Simulation summary

1. Hf2AuGa3 [Cm]: r2SCAN ⟨ε2^inter⟩ (800–2500 nm) 36
2. Sc4Se5S [C2/m]: r2SCAN shear modulus μ 31.8 GPa, elastic modulus (E) 79.2 GPa, Poisson's ratio σ 0.24, crystal density 4.23 g cm⁻³, bulk modulus of elasticity 50.1 GPa, universal anisotropy index A^U 0.40
3. BaVF6 [P-1]: r2SCAN+U bulk modulus 41 GPa
4. SrRu2Ge2 [Fddd]: r2SCAN Ru 4d PDOS per atom integrated over occupied states 7.6, occupied Ru 4d band centre relative to EF -2.08 eV, Ge 4s PDOS per atom integrated over occupied states 1.4, occupied Ge 4s band centre relative to EF -8.85 eV, Ge 4p PDOS per atom integrated over occupied states 2.8, occupied Ge 4p band centre relative to EF -3.06 eV
5. Na4Sn3F10 [C2/c]: r2SCAN average QTAIM atomic volume of Na 8.1 Å3, average QTAIM atomic volume of Sn 29.7 Å3, average QTAIM atomic volume of F 16.1 Å3
6. ZnIn2GeN4 [I-42m]: HSE06 calculated E_gap 1.5 eV
7. Sc5Au2Ga2 [Cmce]: r2SCAN Sc 3d projected DOS at the Fermi level (states/eV per Sc atom) 0.74, Au 5d projected DOS at the Fermi level (states/eV per Au atom) 0.061, Ga 4s projected DOS at the Fermi level (states/eV per Ga atom) 0.010, Ga 4p projected DOS at the Fermi level (states/eV per Ga atom) 0.18
8. Mg8PtIn5 [I-4m2]: r2SCAN average QTAIM atomic volume of Mg 8.3 Å3, average QTAIM atomic volume of Pt 48.7 Å3, average QTAIM atomic volume of In 39.8 Å3
9. CaAgF6 [P-1]: r2SCAN+SOC orbital moment per Ag atom for M ∥ [0.24 −0.87 1] 0.005 μB, orbital moment per Ag atom for M ∥ [1 −0.67 −0.74] 0.057 μB
10. GdYO2Br2 [P4mm]: HSE06 calculated E_gap 5.6 eV
11. Li2CdPuCl8 [P2/m]: r2SCAN+U mean Bader charge on lithium atoms 0.92 e, mean Bader charge on cadmium atoms 1.24 e, mean Bader charge on plutonium atoms 2.31 e, mean Bader charge on chlorine atoms -0.67 e
12. RhPd3Sn2 [Pmc21]: r2SCAN Pd 4d PDOS per atom integrated over occupied states 9.4, occupied Pd 4d band centre relative to EF -3.24 eV, Rh 4d PDOS per atom integrated over occupied states 8.5, occupied Rh 4d band centre relative to EF -2.16 eV, Sn 5s PDOS per atom integrated over occupied states 1.3, occupied Sn 5s band centre relative to EF -8.29 eV
13. NbWMo2 [Immm]: r2SCAN Fermi-level density of states g(EF) in the presence of SOC 0.41 per eV per atom
14. Rb3TlBi2Se6 [C2/m]: r2SCAN+rVV10 mean Bader charge on rubidium atoms 0.78 e, mean Bader charge on thallium atoms 0.88 e, mean Bader charge on bismuth atoms 1.19 e, mean Bader charge on selenium atoms -0.93 e
15. NiSn2F6 [C2/c]: r2SCAN+U shifted to the HSE06 gap n at 589 nm along the indicatrix axis 23° from the crystallographic c axis 1.78, refractive index at 589 nm in a direction 38° from the a axis 1.82, n (E ∥ b, λ = 589 nm) 1.84
16. CuPuF6 [P-1]: r2SCAN+U Cu spin moment magnitude (with SOC) 0.79 μB, Pu spin moment magnitude (with SOC) 3.32 μB
17. CsK2Ca2Cl7 [I4/mmm]: r2SCAN+rVV10 Cs 5p PDOS per atom integrated over occupied states 6.0, mean energy of the filled cesium 5p states measured from the valence band edge -6.16 eV, K 3p PDOS per atom integrated over occupied states 6.0, mean energy of the filled potassium 3p states measured from the valence band edge -11.55 eV, Cl 3p PDOS per atom integrated over occupied states 5.8, mean energy of the filled chlorine 3p states measured from the valence band edge -1.11 eV
18. FeRhIr6 [P4/mmm]: r2SCAN mean Bader charge on iron atoms 0.90 e, mean Bader charge on rhodium atoms 0.19 e, mean Bader charge on iridium atoms -0.18 e
19. Ni3RuGa4 [P4/mmm]: r2SCAN (remark: metallic, and in good metals electrons carry most of the heat) Pugh's ratio B/G 2.61, longitudinal elastic wave velocity (vl) 5.49 km s⁻¹, vt 2.77 km s⁻¹, mean sound speed 3.10 km s⁻¹, θ_Debye 399 K, minimum lattice thermal conductivity 1.1 W/(m K)
20. Sc6Ni7Zn16 [Fm-3m]: r2SCAN Re εr at 633 nm wavelength -4.0, absorptive part ε2 of the complex permittivity for 633 nm light 15
21. Cs2V2O6·H2O [Pbcm]: r2SCAN cell volume per atom 18 A^3/atom [expt.: volume 18.03 Å³/atom (diffraction)]
22. K3NaZr2Te6 [C2/m]: r2SCAN+rVV10 Pugh's ratio B/G 1.62, longitudinal elastic wave velocity (vl) 3.42 km s⁻¹, vt 1.99 km s⁻¹, mean sound speed 2.21 km s⁻¹, θ_Debye 204 K, minimum lattice thermal conductivity 0.40 W/(m K)
23. Fe7PtN2 [Fm-3m]: r2SCAN ΔHf -0.1 eV atom⁻¹
24. LaIr3Si2 [Imma]: r2SCAN reflectance at 450 nm 49 %, reflectance at 550 nm 50 %, reflectance at 633 nm 47 %, reflectance at 650 nm 47 %
25. K3Ca2VF9 [P-3m1]: HSE06 calculated E_gap 2.9 eV
26. Pd14PtZn [P4/mmm]: r2SCAN cell volume per atom 15 A^3/atom
27. Na2Pb3NpS6 [C2/m]: HSE06 calculated E_gap 2.1 eV
28. Cs3KAu2Sb2 [Pm]: r2SCAN+rVV10 calculated smallest direct gap including spin–orbit coupling (SOC) 1.20 eV
29. CuMg2Se3 [P63/mcm]: r2SCAN imaginary part of the interband dielectric function at 0.5 eV 19, imaginary part of the interband dielectric function at 0.75 eV 3.5, imaginary part of the interband dielectric function at 1 eV 1.5, imaginary part of the interband dielectric function at 1.25 eV 1.0, imaginary part of the interband dielectric function at 1.5 eV 0.74, imaginary part of the interband dielectric function at 2 eV 0.94
30. vanadyl difluoride (VOF2) [P1]: HSE06 calculated lowest direct bandgap 2.37 eV
31. BaMn3(BO3)4 [R32]: HSE06 maximum absolute site-projected moment within Mn spheres 3.19 μB
32. La2ZrRh4As3 [P-4m2]: r2SCAN reflectance at 450 nm 47 %, reflectance at 550 nm 45 %, reflectance at 633 nm 48 %, reflectance at 650 nm 48 %